Crystal, Space group, measured, Functional, Volume [Å³ per atom]
CaSiTeO₆, No. 149, -, SCAN, 11.8
SrZrO₃ (strontium zirconate), No. 62, volume 13.79 Å³/atom (diffraction), DFT-HSE06, 13.8